Calculated properties

[r2SCAN+rVV10] SrZnPF (#129): volume per atom = 17.9 Å³/atom [measured: volume 18.31 Å³/atom (diffraction)]